NbTaLi2O6 in C2, No. 5
functional: DFT-PBE
calculated band gap: 3.8 eV

Cr3NbC4 in Pmmm, No. 47
functional: PET-OMat-S (machine-learned potential)
min. optical phonon freq. at Γ (imag. as negative): -78.89 cm-1

Ga4PSb3 in P-43m, No. 215
functional: DFT-PBE
volume per atom: 28 Å³/atom

Si2CGe in Cm, No. 8
functional: DFT-PBE
density of states within about 0.4 eV of the Fermi energy: 0.182 states/eV per atom

NiCo2Ru6Nb3 in Pmm2, No. 25, at a pressure of 12 GPa
functional: DFT-PBE
unit cell dimension a: 3.768 Å
unit cell dimension b: 3.791 Å
c-axis lattice parameter: 11.18 Å
density: 11.04 g/cm³
⟨dNN⟩: 2.628 Å
shortest Ru–neighbor distance in the first coordination shell: 2.590 Å

magnesium tungstate in I4_1/amd, No. 141
functional: PET-MAD-S 1.6 (machine-learned potential)
volume per atom: 13 Å³/atom
experimental value: MgWO4 (P2/c): volume 11.00 Å³/atom (diffraction)

GeSi4 in R3m, No. 160, +1% strain applied along the [0001] axis
functional: GFN1-xTB (tight binding)
volume per atom: 23 Å³/atom

CoNb in Pm-3m, No. 221
functional: PET-OMat-S (machine-learned potential)
shear modulus (VRH average): 45.08 GPa
Young's modulus (Voigt–Reuss–Hill average): 124.7 GPa
stiffness matrix element C11: 218.5 GPa
stiffness matrix element C12: 156.1 GPa
stiffness matrix element C44: 57.66 GPa
Poisson's ratio from the Hill-averaged bulk and shear moduli: 0.383

Cr2WTaP4 in Amm2, No. 38
functional: DFT-r2SCAN
volume per atom: 14 Å³/atom

GeSi7 in P-4m2, No. 115
functional: GW (G0W0 from PBE)
calculated smallest direct gap: 1.149 eV

Cs2MnF6 in Fm-3m
functional: DFT-PBEsol
maximum atom-resolved spin moment: 2.696 μ_B

Pb4MgSnTe6 in P-3m1
functional: DFT-PBE
mh* (harmonic average over directions): 0.126 mₑ
shear modulus (VRH average): 22.18 GPa
Young's modulus (Voigt–Reuss–Hill average): 56.17 GPa
stiffness matrix element C11: 66.15 GPa
stiffness matrix element C12: 23.51 GPa